DFT results

Task: estimate the r2SCAN+rVV10 result for BaBr₂F [No. 15].
Answer: formation energy -2.57 eV atom⁻¹

Task: estimate the r2SCAN meta-GGA result for Ta₂TcOs [No. 225].
Answer: V/N 15.9 Å³/atom

Q: What does HSE06 hybrid DFT give for NdAl3(BO3)4 [R32] (remark: 4f levels left out)?
A: The theoretical Eg is 7.13 eV.

Q: What does r2SCAN meta-GGA give for RbCaBi [Pnma]?
A: The V/N is 39.9 Å³/atom.

Q: What does r2SCAN+rVV10, for the best-conducting or the mean polarisation give for Ta₂SiNS₄ [No. 164]?
A: The photon energy at which the interband ε2 reaches 1 for the best-conducting or the mean polarization is 0.35 eV.

Q: What does r2SCAN+U give for MgMn₂F₆ [No. 146]?
A: The crystal density is 3.39 g cm⁻³ and the decomposition energy (negative if stable) is 69 meV atom⁻¹.

Task: estimate the r2SCAN meta-GGA result for CaPrCo₂O₆ [No. 155].
Answer: crystal density 6.07 g cm⁻³ and decomposition energy (negative if stable) 29 meV atom⁻¹

Q: What does r2SCAN+rVV10 give for RbMgHF₂ [No. 123] (remark: without LO-TO splitting)?
A: The highest Γ-point phonon frequency is 1124 cm-1.

Task: estimate the HSE06+D3 result for HgIn₂Se₄ (mercury indium selenide) [No. 12].
Answer: theoretical Eg (direct) 1.00 eV and crystal density 6.53 g cm⁻³
Measurements on HgIn2Se4 (defect chalcopyrite, I-4) find a density of 6.26 g/cm³ (298 K). Measurements on HgIn2Se4 (I-4) find a band gap of 1.58 eV (experimental column of Table 2).

Q: What does PBE with spin-orbit coupling, by independent particles and with the shift to HSE06's gap, where absorption reaches 1 per μm give for rhombohedral Ba₂BiTaO₆ (gap: HSE06, wavelength: 589, thickness: 500)?
A: The photon energy at which the absorption coefficient reaches 1 μm⁻¹ with spin-orbit coupling is 3.09 eV.

Task: estimate the r2SCAN meta-GGA result for AlSnSbO6 [P312].
Answer: formation energy -2.12 eV atom⁻¹

Task: estimate the r2SCAN meta-GGA result for LiV₂ReO₉ [No. 164].
Answer: total magnetic moment per atom 0.00 μB/atom